DFT results

Within GGA-PBEsol, trigonal ScInGa2O6 (P-3m1) is found to have a volume of 11.2 A^3/atom.
monoclinic Sb4Se2STe3 (C2/m) was studied in GGA-PBEsol, where its D_calc equals 6.216 g/cm3, its average nearest-neighbor distance ⟨d_NN⟩ equals 2.874 Å, its cell parameter a equals 19.37 Å, its b-axis length equals 4.124 Å, its c equals 7.141 Å and its angle between the a and c axes of the conventional cell equals 96.94 degrees.
the cubic titanium(II) hydride(110) surface (7.7 Å thick) was studied in AM05, where its WF equals 2.68 eV.
Sb replacing Ga in wurtzite gallium mononitride (P63mc) (+0.75% biaxial strain in the (0001) plane, 1/18 doping) was studied in GGA-PBE, where its substitution energy equals 4.19 eV.
The (11-20) surface of In4NAs3 (R3m) (4.1 Å film) was studied in LDA, where its E_vac − E_CBM equals 4.00 eV.
monoclinic AlBP2 (C2/m) was studied in r²SCAN (remark: doubtful: so small a gap may close between the k-points), where its computed band gap E_g equals 0.03 eV.
Within GGA-PBEsol, a neutral H interstitial defect in rhombohedral NiO (nickelous oxide) (R-3m) (28-atom supercell) is found to have a displacement d_max of the most displaced host atom of 0.284 Å.
Within r²SCAN, Pb replacing Ga in rhombohedral ordered Ga0.5Al1.5O3 (R3) (substitution level 1/4) is found to have a M_tot per cell of 1 Bohr magnetons and a highest spin moment of any atom of 0.276 Bohr magnetons.
cubic BaSnO3 (Pm-3m) was studied in SevenNet-0 (machine-learned potential), where its volume equals 14.7 A^3/atom. As measured, BaSnO3 (Pm-3m) has a volume of 13.87 Å³/atom (diffraction).
Within GGA-PBEsol, the NiAs-type chromium(II) telluride(10-10) surface (7.0 Å thick) is found to have a specific surface energy of 0.57 J/m^2.
Within r²SCAN, orthorhombic CsCNS (Pnma) is found to have a cell parameter a of 8.053 Å, a b-axis length of 6.308 Å and a c of 8.411 Å. In the lab, it shows a = 7.978, b = 6.332, c = 8.332 Å (diffraction, on the paper's own axes).
Within AM05, Te substituting for Br in rock-salt LiBr (Fm-3m) (1 in 16) is found to have a M_tot per cell of 1 Bohr magnetons and a highest spin moment of any atom of 0.619 Bohr magnetons.
wurtzite zinc telluride (ε_biaxial = +1%, strain plane (0001)) was studied in HSE06@PBE, where its computed width of the largest electronic gap close to E_F equals 1.976 eV and its computed HOMO-LUMO gap equals 1.976 eV. When ZnTe (P63mc) is measured, the band gap is 2.3 eV (nanostructure, micro-photoluminescence of single nanowires at room temperature).
Within LDA, a sheet of Zr2Sn2SSe7 (Cm) (2 layers) is found to have a density of states N(E) averaged over approximately E_F ± 0.2 eV of 0.232 states/eV per atom.
S replacing As in cubic gallium monoarsenide (substitution level 1/16) was studied in GGA-PBEsol, where its cell parameter a equals 5.700 Å, its average bond length at the dopant site (4 nearest neighbors) equals 2.478 Å and its relative change in mean atomic volume equals 0.530 %.
The neutral Sb vacancy in rhombohedral Sb2Te3 (diantimony tritelluride) (R-3m) (Sb-rich limit, 35-atom supercell) was studied in PET-OMat-S+D3(BJ) (machine-learned potential), where its formation energy E_f equals 1.16 eV.
Within GGA-PBE, the (110) surface plane of cubic Na2S (sodium monosulfide) (Fm-3m) (11.3 Å thick) is found to have an ionization potential (IP) of 4.57 eV.
Within HSEsol, the tetragonal Mg2CdHg2S5(100) surface (I-4m2) (6.1 Å thick) (remark: doubtful: the cells may differ in a second way, such as a distortion that only some of them made, so their differences needn't come from the stated change) is found to have a computed band gap E_g of 2.44 eV.
tetragonal Ba2SrCaTi4O12 (I4/mmm) was studied in MACE-MPA-0 (machine-learned potential), where its E_form equals -3.23 eV per atom.
Within GGA-PBEsol, rhombohedral Be2Pb2AsP3 (R3m) is found to have a density of states N(E) averaged over approximately E_F ± 0.4 eV of 0.127 states/eV per atom.
Within GGA-PBEsol, the (11-20) surface plane of trigonal AgAlS2 (silver thioaluminate) (P3m1) (12.2 Å thick) is found to have an E_vac − E_CBM of 4.32 eV.
Sb replacing Te in rhombohedral PtTe (R-3m) (+1% biaxial strain in the (0001) plane, 1/14 doping) was studied in PET-OMat-S (machine-learned potential), where its substitution energy equals 0.24 eV.
Within PBE+D3, the neutral Si vacancy (site 1 of 2) in orthorhombic SnGeSi2O8 (Imm2) (36-atom supercell) (remark: doubtful: the moment doesn't fit the electron count, so bands are partly filled on this k-mesh) is found to have a computed width of the largest electronic gap close to E_F of 2.451 eV and a computed HOMO-LUMO gap of 0.000 eV.
the fct CoPt(110) surface (7.5 Å thick) was studied in GGA-PBEsol, where its average nearest-neighbor distance ⟨d_NN⟩ equals 2.534 Å, its film thickness measured between the outermost atomic centers equals 5.597 Å and its minimum interatomic distance equals 2.518 Å.
Within PBE+D3(BJ), hexagonal TaW2MoS8 (P-6m2) is found to have a density of states N(E) averaged over approximately E_F ± 0.4 eV of 0.174 states/eV per atom.
Within HSE06, trigonal SnGe2SeTe2 (P3m1) is found to have a computed width of the largest electronic gap close to E_F of 0.558 eV and a computed HOMO-LUMO gap of 0.558 eV.
Within r2SCAN+rVV10, the monoclinic AgPt3Au2(100) surface (C2) (9.3 Å thick) (remark: doubtful: it includes the strain energy of another functional's geometry) is found to have a specific surface energy of 1.58 J/m^2.
Within rev-vdW-DF2, the neutral Sb vacancy in rhombohedral GaBNSb (R3m) (28-atom supercell) is found to have a mean outward relaxation of the nearest neighbours around the defect of 0.141 Å and a displacement d_max of the most displaced host atom of 0.599 Å.
Cd substituting for Ga (site 3 of 4) in Ga2AlP3 (P3m1) (1 in 12) was studied in r²SCAN, where its computed width of the largest electronic gap close to E_F equals 1.547 eV and its computed HOMO-LUMO gap equals 0.000 eV.
A neutral Mo-on-W antisite defect (site 1 of 2) in trigonal WMoSe2Te2 (P3m1) (36-atom supercell, referenced to the pure elements) was studied in rev-vdW-DF2 (remark: doubtful: it includes the strain energy of another functional's geometry), where its formation energy E_f equals -0.56 eV.
Within GGA-PBE, a neutral N interstitial defect in B2 AuMg (Pm-3m) (32-atom supercell) is found to have a density of states N(E) averaged over approximately E_F ± 0.4 eV of 0.293 states/eV per atom.
Within GGA-PBE, the brookite titanium(IV) oxide(010) surface (Pbca) (4.6 Å thick) is found to have a computed lowest direct band-gap energy E_dir of 3.397 eV. Experimentally, bulk TiO2 (brookite, Pbca) has a band gap of 3.2 eV.